DFT results

B3PW91 run on ordered Cu2CdGeSe0.5S0.5Te3 [Cm], (001) in-plane biaxial strain of -1.5% finished: calculated smallest direct gap = 0.944 eV
SevenNet-l3i5 (machine-learned potential) run on Y8Pd [P-62m] finished: lowest optical phonon at the zone centre (negative if imaginary) = 39.23 cm⁻¹
MS2 run on LaMg2Si2 [P-3m1] finished: density of states within about 0.2 eV of the Fermi level = 0.576 states/eV per atom
HSE06 run on CdSnMg2O4 [Pmm2] finished: calculated smallest direct gap = 2.171 eV
GLLB-SC run on scheelite-type ZrGeO4, (001) in-plane biaxial strain of -1% (remark: doubtful) finished: hole mass (harmonic mean over directions) = 1.518 m_e
PBEsol run on LaPt [P63/mmc] finished: elastic constant C13 = 67.87 GPa, elastic constant C33 = 136.0 GPa, elastic constant C44 = 27.62 GPa, Poisson's ratio (Hill average) = 0.378, longitudinal speed of sound in a polycrystal = 3.409 km/s, transverse speed of sound in a polycrystal = 1.512 km/s
SevenNet-l3i5 (machine-learned potential) run on W6InSn [Pm-3] finished: volume = 17.0 Å³/atom
PET-OMAD-S (machine-learned potential) run on Cs2InSb [P21/m], [010] axis strained uniaxially by +0.5% finished: energy relative to the unstrained cell = 0.076 meV/atom, uniaxial stress, positive in tension = 0.105 GPa
HSE06 run on ordered Mg1.5Zn0.5PbS2Se [P1], (001) in-plane biaxial strain of +0.75% finished: calculated smallest direct gap = 2.796 eV, energy relative to the unstrained cell = 0.438 meV/atom, mean in-plane stress, positive in tension = 0.383 GPa
PET-OMat-S (machine-learned potential) run on Cd3PbSeTe3 [P3m1] finished: volume = 37.2 Å³/atom
SevenNet-0+D3(BJ) (machine-learned potential) run on CaGa2AsPO7 [R3] finished: formation energy = -1.97 eV/atom
MS1 run on Zr5Al2B3 [R-3m], lattice fixed to that of Zr5Al2C3 finished: density of states within about 0.2 eV of the Fermi level = 0.666 states/eV per atom
PBEsol run on HfSeH2 [R3m] finished: lowest optical phonon at the zone centre (negative if imaginary) = 168.7 cm⁻¹
HISS run on Ti2N2S [Cmc21], [001] axis strained uniaxially by -2% finished: calculated smallest direct gap = 2.536 eV
HSE06 run on Cd5Zn2Se2Te5 [R3m], +2.4% uniaxial strain along [0001], other dimensions held finished: calculated smallest direct gap = 0.939 eV
r2SCAN+rVV10 run on BaMgPF [P4/nmm] finished: lattice constant a = 4.300 Å, lattice constant c = 9.435 Å, density = 4.027 g/cm³, mean distance to the nearest neighbour = 2.609 Å [measured: a = 4.31, c = 9.503 Å (LaOAgS-type (1111) tetragonal, 293 K, powder XRD)]
HSE06 run on MgHfO3 [P4mm] finished: calculated smallest direct gap = 3.935 eV
r²SCAN run on MnRh [Pm-3m] finished: density of states within about 0.2 eV of the Fermi level = 0.849 states/eV per atom, mean Fermi velocity = 3.979 10⁵ m/s, spin polarisation near the Fermi level = 66.77 %, largest spin moment on one atom = 3.726 μB [measured: MnRh (tetragonal CuAu (L1_0) type, P4/mmm): ordered moment 2.3 μB (for Mn, 77 K, neutron diffraction)]
PBEsol+U run on spinel ZnGa2O4 [Fd-3m], [001] axis strained uniaxially by +0.8% (remark: doubtful) finished: hole mass (harmonic mean over directions) = 1.703 m_e
PBEsol+SOC run on Ca2Co3As4 [P4mm] finished: magnetic moment = 0.10 μB/atom
PBEsol run on Ni2Fe3Co2 [Imm2] finished: formation energy = 0.01 eV/atom
LDA run on ZrTi2VC4 [C2/m], -3.6% (001) biaxial strain, out-of-plane dimension fixed (remark: doubtful: the average over energy may be far from the value at the Fermi level itself, and can even change the other way) finished: density of states within about 0.2 eV of the Fermi level = 0.269 states/eV per atom
vdW-DF3-opt2 run on LaCuO3 [Pm-3m], at 16 GPa finished: density of states within about 0.2 eV of the Fermi level = 0.209 states/eV per atom
WC run on TaMoCo4Al2 [P4/mmm] finished: calculated band gap = 0.00 eV
r²SCAN run on M-Nb2O5, [110] axis strained uniaxially by +2% finished: volume = 14.4 Å³/atom [measured: unstrained Nb2O5 (I4/mmm): volume 14.29 Å³/atom (diffraction)]
GW (G₀W₀@HSE06) run on CuNCO [Pm] finished: calculated band gap = 2.51 eV
HSE06 run on Hf2PtNiSi2 [R3m] (remark: doubtful: it includes the strain energy of another functional's geometry) finished: formation energy = -1.02 eV/atom
r2SCAN+rVV10 run on RhCu4Al5 [C2/m], +3% biaxial strain in the (010) plane finished: volume = 14.4 Å³/atom
EAM (force field) run on NiAg4Al5 [P3m1] (remark: doubtful: it relaxed to a cell whose proportions differ from the given one's by over 8%) finished: lowest optical phonon at the zone centre (negative if imaginary) = 22.70 cm⁻¹
optPBE-vdW run on Mg4La4BiSb3O2 [Amm2] finished: density of states within about 0.4 eV of the Fermi level = 0.486 states/eV per atom
HISS run on Cr3FeS4 [I-42m], lattice fixed to that of Cu3FeS4 finished: calculated band gap = 0.00 eV
MACE-MPA-0 (machine-learned potential) run on trirutile Ta2VO6, (100) in-plane biaxial strain of +1% (remark: not the ground state) finished: volume = 12.1 Å³/atom [measured: unstrained Ta2VO6 (P42/mnm): volume 11.05 Å³/atom (diffraction)]